PbBiO$_{2}$Cl [Cmcm] was studied in DFT-LDA, where its calculated minimum direct band gap equals 1.977 eV. As measured, it has an optical gap of 2.45 eV (at an unstated temperature, by diffuse reflectance, on a powder).